First-principles data

Q: What does r²SCAN give for Ni3Co4Al (P4/mmm)?
A: The average volume per atom is 11 Å^3/atom.

Q: What does SevenNet-0 (machine-learned potential) give for In2 S5 Sr2 (Ima2)?
A: The average volume per atom is 27 Å^3/atom.

Q: What does LDA give for COS (carbonyl sulfide) (R3m) (pressure: 6 GPa)?
A: The average volume per atom is 14 Å^3/atom.

Q: What does GGA-PBEsol give for Gd3Te2F4 (I4/mmm)?
A: The average volume per atom is 19 Å^3/atom.

Q: What does HSE give for chalcopyrite-type zinc tin antimonide (under uniaxial strain of -1.5% in the [100] direction)?
A: The average volume per atom is 32 Å^3/atom.

Experimentally, unstrained C5 Fe1 O5 (C2/c) has a volume of 16.01 Å³/atom (diffraction).
Q: What does HSE06+D3 give for C5 Fe1 O5 (C2/c) (+2% biaxial strain parallel to (001))?
A: The average volume per atom is 16 Å^3/atom.

Q: What does r²SCAN give for Au3 Cs1 Rb2 Sb2 (R-3m)?
A: The average volume per atom is 35 Å^3/atom.

Task: estimate the r²SCAN result for ordered PbMgS0.5Se1.5 (P4mm) (+3% biaxial strain parallel to (110)).
Answer: average volume per atom 26 Å^3/atom

Q: What does r²SCAN give for ordered SnSe0.8Te0.2 (Immm)?
A: The average volume per atom is 28 Å^3/atom.

Measurements on unstrained NbS (P-6m2) find a volume of 15.55 Å³/atom (diffraction).
Task: estimate the optB88-vdW result for NbS (P-6m2) (+1.5% biaxial strain in the (0001) plane).
Answer: average volume per atom 16 Å^3/atom

Task: estimate the GGA-PBEsol result for Ca3 F2 Sn1 (Cmcm) (pressure: 1.5 GPa).
Answer: average volume per atom 22 Å^3/atom

Q: What does GGA-PBEsol give for Bi1 Cl6 Ga1 (R-3)?
A: The average volume per atom is 25 Å^3/atom.